Calculated properties

CaScLiS3 (C2/m) by r2SCAN (remark: without LO-TO splitting) → maximum zone-center phonon frequency (no LO-TO splitting) 440 cm⁻¹
Hg4Se3Te (Pmm2, No. 25) by PBEsol (remark: without LO-TO splitting) → maximum zone-center phonon frequency (no LO-TO splitting) 168 cm⁻¹
B1 HfC, uniaxial strain ε = +0.5% along [110] by PET-OMat-S (machine-learned potential) (remark: without LO-TO splitting) → maximum zone-center phonon frequency (no LO-TO splitting) 368 cm⁻¹
1T-NbSe2, sheared by +3.6% between the [11-20] and [0001] axes by r2SCAN+D3(BJ) (remark: without LO-TO splitting) → maximum zone-center phonon frequency (no LO-TO splitting) 311 cm⁻¹
chalcopyrite AlCuS2 by PBEsol (remark: without LO-TO splitting) → maximum zone-center phonon frequency (no LO-TO splitting) 436 cm⁻¹ [experimental value: highest zone-centre phonon = 446 cm⁻¹ (single crystal, 300 K, Raman scattering)]
PdCaF6 (Fm-3m, No. 225), biaxially strained by +2% in the (111) plane by r2SCAN (remark: without LO-TO splitting) → maximum zone-center phonon frequency (no LO-TO splitting) 627 cm⁻¹
CaLaCu (Cmcm) by HSE12 (remark: without LO-TO splitting) → maximum zone-center phonon frequency (no LO-TO splitting) 159 cm⁻¹
Mo2ZrCN2 (P3m1) by PBEsol (remark: without LO-TO splitting) → maximum zone-center phonon frequency (no LO-TO splitting) 660 cm⁻¹
Ba2Lu2O5 (P4/mmm) by r2SCAN+D4 (remark: without LO-TO splitting) → maximum zone-center phonon frequency (no LO-TO splitting) 729 cm⁻¹
Zn2Zr7HfMg2 (I4mm, No. 107), uniaxial strain ε = +2% along [001] by MACE-MPA-0 (machine-learned potential) (remark: without LO-TO splitting) → maximum zone-center phonon frequency (no LO-TO splitting) 228 cm⁻¹
SnZn3O (Pm-3m, No. 221) by PET-OMat-S (machine-learned potential) (remark: without LO-TO splitting) → maximum zone-center phonon frequency (no LO-TO splitting) 231 cm⁻¹
TiAl2BaO6 (R-3, No. 148) by PBEsol (remark: without LO-TO splitting) → maximum zone-center phonon frequency (no LO-TO splitting) 656 cm⁻¹
AlCr (Pm-3m, No. 221) by PBEsol (remark: not the ground state; without LO-TO splitting) → maximum zone-center phonon frequency (no LO-TO splitting) 332 cm⁻¹
PbSe (P4/nmm) by rVV10 (remark: without LO-TO splitting) → maximum zone-center phonon frequency (no LO-TO splitting) 101 cm⁻¹
LiF (P63/mmc, No. 194) by PBEsol (remark: without LO-TO splitting) → maximum zone-center phonon frequency (no LO-TO splitting) 429 cm⁻¹ [experimental value: LiF (Fm-3m): highest zone-centre phonon = 305.2 cm⁻¹]
InZn2Ca (P4/mmm, No. 123), lattice fixed to that of CaAu2In by PBEsol (remark: without LO-TO splitting) → maximum zone-center phonon frequency (no LO-TO splitting) 206 cm⁻¹
Cs2NaMoF6 (Fm-3m) by Hartree-Fock (remark: without LO-TO splitting) → maximum zone-center phonon frequency (no LO-TO splitting) 507 cm⁻¹
RhZrHf2 (P4/mmm, No. 123), uniaxial strain ε = -1.6% along [110] by PBEsol (remark: without LO-TO splitting) → maximum zone-center phonon frequency (no LO-TO splitting) 189 cm⁻¹
TiHf2SiC4 (P3m1, No. 156) by PET-MAD-S 1.6 (machine-learned potential) (remark: without LO-TO splitting) → maximum zone-center phonon frequency (no LO-TO splitting) 764 cm⁻¹
Al3Cu2 (P-3m1, No. 164), uniaxial strain ε = +1% along [11-20] by PET-MAD-S 1.6 (machine-learned potential) (remark: without LO-TO splitting) → maximum zone-center phonon frequency (no LO-TO splitting) 360 cm⁻¹
A-type Y2O3 (P-3m1) by PBEsol (remark: without LO-TO splitting) → maximum zone-center phonon frequency (no LO-TO splitting) 504 cm⁻¹ [experimental value: Y2O3 (Ia-3): highest zone-centre phonon = 592 cm⁻¹ (powder, Raman)]
SiH3Br (Cmc21), at 3 GPa by LDA (remark: doubtful: it relaxed to a cell whose proportions differ from the given one's by over 8%; without LO-TO splitting) → maximum zone-center phonon frequency (no LO-TO splitting) 2228 cm⁻¹
Ti (P6/mmm), -1.5% uniaxial strain along [0001] by PBEsol (remark: without LO-TO splitting) → maximum zone-center phonon frequency (no LO-TO splitting) 227 cm⁻¹
H4SnNCl3 (R3), at 4.5 GPa by MACE-MPA-0+D3(BJ) (machine-learned potential) (remark: without LO-TO splitting) → maximum zone-center phonon frequency (no LO-TO splitting) 3294 cm⁻¹